Calculated properties

Ga1 K1 O4 Ti1 [I4̄]
functional: HSE
calculated lowest direct bandgap: 6.09 eV
calculated band gap with SOC: 6.09 eV

Cs1 In1 Sb1 [C2/m]
functional: HSE
calculated lowest direct bandgap: 1.00 eV
calculated band gap with SOC: 0.65 eV

Ba2 In1 O6 Pa1 [R3̄]
functional: r²SCAN
calculated lowest direct bandgap: 3.65 eV

zinc-blende BeO, no spin
functional: r²SCAN
calculated lowest direct bandgap: 8.51 eV
lab value: BeO (wurtzite, P63mc): band gap 10.6 eV

Cu3 Hf5 In3 Pt2 Sn2 [C2]
functional: HSE
calculated lowest direct bandgap: 0.49 eV
calculated band gap with SOC: 0.18 eV

Tl3O(BrO4) [P21]
functional: r²SCAN
calculated lowest direct bandgap: 1.86 eV

Ge1 Se1 [Pnnm]
functional: HSE
calculated lowest direct bandgap: 0.31 eV
lab value: Ge1 Se1 (Pnma): smallest direct gap 1.15 eV (single crystal, room-temperature absorption)

Ag1 Al1 F6 [C2/m]
functional: HSE
calculated lowest direct bandgap: 3.55 eV

Ca2 La2 Ni1 O7 [Pc]
functional: HSEsol
calculated lowest direct bandgap: 3.15 eV
calculated band gap with SOC: 3.12 eV
ρ_calc: 5.87 g/cm3
energy above the convex hull of competing phases: 36 meV/atom

Ba29MoO32 [Cmmm]
functional: HSE
calculated lowest direct bandgap: 3.08 eV

F3 Sn1 [Fm3̄m]
functional: r²SCAN
calculated lowest direct bandgap: 3.90 eV

Cd1 O6 Sn2 Zn1 [Pmc2₁]
functional: HSE
calculated lowest direct bandgap: 2.78 eV
calculated band gap with SOC: 2.72 eV

Ca3 Hf2 O7 [Cmc2₁]
functional: HSEsol
calculated lowest direct bandgap: 6.22 eV
ρ_calc: 6.26 g/cm3

Cd3 In1 Li1 S5 [Pm]
functional: HSE06+D3
calculated lowest direct bandgap: 2.11 eV
calculated band gap with SOC: 2.10 eV
ρ_calc: 4.44 g/cm3
energy above the convex hull of competing phases: 81 meV/atom

Be4 Mg3 Na2 Sc2 Se14 Zn3 [Pm]
functional: HSEsol
calculated lowest direct bandgap: 2.20 eV
ρ_calc: 4.43 g/cm3
energy above the convex hull of competing phases: 51 meV/atom

Cd1 Se7 Sn3 [R3̄]
functional: r2SCAN+rVV10
calculated lowest direct bandgap: 0.94 eV

Ho₂V₂O₇ pyrochlore
functional: HSE
remark: 4f levels left out
calculated lowest direct bandgap: 2.31 eV

stillwellite-type BaBAsO₅
functional: HSE
calculated lowest direct bandgap: 5.81 eV
calculated band gap with SOC: 5.81 eV

F1 Li1 O1 Sr1 [Pnma]
functional: HSE
calculated lowest direct bandgap: 5.68 eV

Al4 Be1 Cu1 Li3 Mg1 S8 Se2 [P1]
functional: HSE
calculated lowest direct bandgap: 4.08 eV
calculated band gap with SOC: 4.07 eV

Ca1 Ga1 La1 N4 Si1 [I4̄]
functional: HSE
calculated lowest direct bandgap: 4.23 eV
calculated band gap with SOC: 4.10 eV
ρ_calc: 5.27 g/cm3
energy above the convex hull of competing phases: 87 meV/atom

ZrAuIn [F-43m]
functional: HSE
calculated lowest direct bandgap: 0.88 eV
calculated band gap with SOC: 0.58 eV

Al10 Ca3 Te20 Zn3 [P1]
functional: HSE
calculated lowest direct bandgap: 2.34 eV

antiperovskite Ca3SnO [Pm-3m]
functional: HSE
calculated lowest direct bandgap: 0.35 eV

Al1 Sc1 Te3 [Cmc2₁]
functional: HSE06+D3
calculated lowest direct bandgap: 1.24 eV
calculated band gap with SOC: 0.95 eV
ρ_calc: 5.14 g/cm3
energy above the convex hull of competing phases: 6 meV/atom

Cd1 Cu2 O4 Ti1 [P2/c]
functional: HSE
calculated lowest direct bandgap: 2.69 eV
calculated band gap with SOC: 2.62 eV
ρ_calc: 5.66 g/cm3
energy above the convex hull of competing phases: 43 meV/atom

monoclinic Cu₂SiS₃ [Cc]
functional: HSE
calculated lowest direct bandgap: 2.52 eV
ρ_calc: 3.90 g/cm3
energy above the convex hull of competing phases: -28 meV/atom
lab value: band gap 2.56 eV (powder), density 3.63 g/cm³ (low-temperature)

Be2 Mg1 Te5 Zn2 [P4̄m2]
functional: SCAN
calculated lowest direct bandgap: 1.97 eV

Ag2SiSe3 [Cmc21]
functional: HSE
calculated lowest direct bandgap: 1.80 eV
calculated band gap with SOC: 1.47 eV

Cr1 Rb4 Se4 [P4₂/nmc]
functional: HSE
calculated lowest direct bandgap: 1.99 eV
calculated band gap with SOC: 1.87 eV

CsGe3P3 [C2/m]
functional: HSE
calculated lowest direct bandgap: 1.82 eV

Ga1 N1
functional: HSE
calculated lowest direct bandgap: 3.21 eV
ρ_calc: 6.11 g/cm3
lab value: band gap 3.4 eV (wurtzite, at Γ), density 6.1 g/cm³ (hexagonal, 293 K)